DFT results

According to rSCAN, β-MoSi2 (space group P6222) has a formation energy from the elements of -0.4 eV per atom. In the lab, MoSi2 (I4/mmm) shows a formation enthalpy of -131 kJ/mol (298 K, thermochemical tables).
At the r²SCAN level, the (100) surface of Y4BiTe3 (space group I4/mmm) (6.1 Å film) (remark: doubtful) shows a density of states within about 0.2 eV of the Fermi energy of 0.542 states/eV per atom.
At the WC level, Fe substituting for Si in chalcopyrite magnesium silicon phosphide (site fraction 1/10) (remark: doubtful) shows a calculated widest gap in the density of states around EF of 0.342 eV. Experimentally, undoped MgSiP2 (chalcopyrite, I-42d) has a band gap of 2.34 eV (UV-vis-NIR transmittance).
According to r²SCAN, As2Cu2Sr (space group P4/nmm) has an a-axis lattice constant of 4.308 Å, a cell length c of 10.03 Å, a ρ_calc of 6.502 g cm⁻³, an average nearest-neighbor distance ⟨dNN⟩ of 2.633 Å and a shortest interatomic contact of 2.445 Å.
At the r²SCAN level, Ti substituting for Hf in Cr3Hf2Ir (space group P6_3/mmc) (8.33% Ti-doped) shows an a-axis lattice constant of 4.921 Å, a cell length c of 8.524 Å, a mean dopant–neighbour distance over the 16 closest atoms of 2.949 Å and a per-atom volume change ΔV/V0 of -0.696 %.
At the r²SCAN level, Zn substituting for Ni in Co2NiAg (space group P4/mmm) (1 in 8) shows a density of states within about 0.4 eV of the Fermi energy of 0.868 states/eV per atom, a DOS spin polarization near EF of -67.01 % and a max. atomic spin moment ms of 2.047 μ_B.
According to HSE06, the Al5NiSc3 (10-10) surface (space group P-62m) (d_slab = 11.6 Å) (remark: doubtful: it includes the strain energy of another functional's geometry) has an E_surf of 1.6 J m-2.
At the PBEsol level, Mn substituting for Si in Nb3Si2 (space group P4/mbm) (site fraction 1/12) shows a density of states within about 0.4 eV of the Fermi energy of 0.555 states/eV per atom, a DOS spin polarization near EF of -1.81 %, a total spin moment per cell of 0.778 μ_B and a max. atomic spin moment ms of 0.766 μ_B.
According to GAM, neutral N at an interstitial site in Co2In3Zr3 (space group P31m) (periodic cell with 24 atoms) has a density of states within about 0.4 eV of the Fermi energy of 0.673 states/eV per atom.
According to MS-B86bl, a neutral Sn vacancy (site 4 of 4) in Sn4GeSi7 (space group Cm) (36-atom cell) has a density of states within about 0.4 eV of the Fermi energy of 0.101 states/eV per atom.
According to HSE06, Pb substituting for Cu in As2AuBa2Cu (space group P-6m2) (site fraction 1/4) has a density of states within about 0.4 eV of the Fermi energy of 0.159 states/eV per atom.
According to DD-r2SCANH, H substituting for O (site 2 of 3) in Ag6ClF3Mo2O7 (space group P3m1) (site fraction 1/14) has a calculated E_gap (HOMO-LUMO) of 3.018 eV, a total spin moment per cell of 1 μ_B and a max. atomic spin moment ms of 0.491 μ_B.
According to PET-MAD-S 1.6 (machine-learned potential), NiPo (nickel polonide) (space group P6_3/mmc) has a Voigt–Reuss–Hill shear modulus of 32.24 GPa, an E_VRH of 86.58 GPa, an elastic modulus C11 of 137.2 GPa, an elastic modulus C12 of 67.35 GPa, an elastic modulus C13 of 75.30 GPa and an elastic modulus C33 of 115.5 GPa.
According to PBEsol, the Al2CuNiRu (100) surface (space group I4mm) (d_slab = 4.4 Å) has a density of states within about 0.2 eV of the Fermi energy of 0.811 states/eV per atom.
At the EAM (force field) level, ZrAuCuNi3 (space group R3m) shows a bulk modulus B of 161 GPa.
According to r²SCAN, the PdZn3 (111) surface (space group Pm-3m) (d_slab = 6.6 Å) (remark: doubtful) has a density of states within about 0.2 eV of the Fermi energy of 0.411 states/eV per atom.
At the r²SCAN level, Pt substituting for Fe (site 4 of 4) in Fe7Co5Ni2 (space group P4/mmm) (14.3% Pt) (remark: doubtful) shows an a-axis lattice constant of 2.851 Å, a cell length c of 20.05 Å and a mean dopant–neighbour distance over the 14 closest atoms of 2.735 Å.
According to LDA, Al substituting for Pt in β-platinum(IV) oxide (space group Pnnm) (site fraction 1/8) (remark: doubtful) has a total spin moment per cell of 0.002 μ_B and a max. atomic spin moment ms of 0.000 μ_B.
At the HSE06 level, Sn substituting for Ga (next to 6 Mg and 3 Sc) in GaMgSc (space group P31m) (site fraction 1/9) shows an energy of substitution of 0.4 eV.
At the PBEsol level, Hf substituting for Lu in C-type lutetium pyrosilicate (site fraction 1/6) shows a total spin moment per cell of 0.926 μ_B.
At the PBEsol level, a neutral Ag vacancy in AgF6Te (space group Fm-3m) (pure-element reservoirs, 32-atom supercell) shows an E_f of 0.6 eV.
According to r2SCAN+D3(BJ), HfSe4Zr (space group P2/m) (remark: doubtful) has a VRH Poisson's ratio of 0.272.
According to PET-OMat-S (machine-learned potential), Ge4Hf4Ni (space group C2/m) has a Voigt–Reuss–Hill shear modulus of 69.67 GPa, an E_VRH of 178.1 GPa, a VRH Poisson's ratio of 0.278, a polycrystalline longitudinal sound velocity of 4.489 km/s, a polycrystalline shear wave velocity of 2.489 km/s and a Debye temperature from elastic constants of 318.3 K.
At the r²SCAN level, C3CrMoW (space group P-6) shows an a-axis lattice constant of 4.930 Å and a cell length c of 2.767 Å.